Simulation summary

HSE06 run on GaIn₂Zn₃Pd₃Rh₃ (No. 35) finished: computed energy gap = 0.00 eV
HSE06 run on SrSiN2 (I-42d) finished: computed energy gap = 4.65 eV [measured: SrSiN2 (P21/c): band gap 4.2 eV (powder, diffuse reflectance)]
HSE06 run on lithium tetraselenophosphate (No. 31), under 3 GPa finished: computed energy gap = 2.94 eV
HSE06 run on Ni6TaSb (Cmmm), on the lattice of Ni6BiSb (remark: doubtful: it relaxed to a cell whose proportions differ from the given one's by over 8%) finished: computed energy gap = 0.00 eV
DD-PBE0 run on LiYSeTe (P3m1) finished: computed energy gap = 2.59 eV
r2SCAN+D3(BJ) run on Ba2SrWO6 (C2/m) finished: computed energy gap = 3.33 eV
HSE06 run on Hf₂N₂Se (No. 71) finished: computed energy gap = 2.95 eV
LDA run on YAgS2 (P-421m) finished: computed energy gap = 1.19 eV
r2SCAN+rVV10 run on CoMnZrGe (No. 216), (001) biaxial strain, ε = -1.5% finished: computed energy gap = 0.26 eV
LDA run on V₃Si₅Ge (No. 5) finished: computed energy gap = 0.00 eV
LDA run on SnAuAg₄ (No. 5), -3.6% axial strain in the [001] direction finished: computed energy gap = 0.00 eV
r2SCAN run on CaTi2Pt3 (P4/mmm) finished: computed energy gap = 0.00 eV
HSE06 run on calcium pyrotantalate (No. 227), -1.5% axial strain in the [111] direction finished: computed energy gap = 3.75 eV
r2SCANh run on In₂MgS₂Te₂ (No. 5) finished: computed energy gap = 2.07 eV
MS2 run on Al₅Ir (No. 47) finished: computed energy gap = 0.00 eV
HSE06 run on Zr₂N₂O (No. 139), (001) biaxial strain, ε = +1.6% finished: computed energy gap = 2.49 eV
HSE06 run on Y₂C₃N₆ (No. 12), (001) biaxial strain, ε = +2.4% finished: computed energy gap = 3.69 eV
PBEsol run on GaSnO2 (R-3m) finished: computed energy gap = 0.00 eV
HSE06 run on NbPb₂O₄ (No. 139) finished: computed energy gap = 0.00 eV
evGW@r2SCAN run on BaGeAs₂O₈ (No. 12), (001) biaxial strain, ε = -3% finished: computed energy gap = 6.93 eV
HSE06 run on Sr2CuO2Cl (R-3m) finished: computed energy gap = 4.21 eV
HSE06 run on ordered Ba₀.₈Ca₀.₂Te (No. 139), (110) biaxial strain, ε = +2.4% finished: computed energy gap = 2.30 eV
HSE06 run on Mg₂Sb₂O₇ (No. 12) finished: computed energy gap = 4.23 eV
HSE06 run on Ca2Ag3Sn (R-3m) finished: computed energy gap = 0.00 eV
r2SCAN run on MoCa₂O₅ (No. 5), under 3 GPa finished: computed energy gap = 3.29 eV
LDA run on InTlCl₃ (No. 146), (0001) plane strained biaxially by +1.5%, remaining dimensions unchanged finished: computed energy gap = 1.93 eV
HSEsol run on diplatinum silicide (No. 225) finished: computed energy gap = 0.00 eV
r2SCAN run on AlGaCu₂S₄ (No. 82) finished: computed energy gap = 1.71 eV
HISS run on VTiN (No. 123), constrained to the TiTaN lattice finished: computed energy gap = 0.00 eV
N12 run on FePdPt2 (P4/mmm), -0.75% uniaxial strain along [110] finished: computed energy gap = 0.00 eV
HSE06 run on TiCu₃LiSe₄ (No. 215) finished: computed energy gap = 2.24 eV [measured: band gap 1.86 eV (powder, diffuse reflectance)]
rVV10 run on Zr₃S₃Se₂Te (No. 146) finished: computed energy gap = 0.32 eV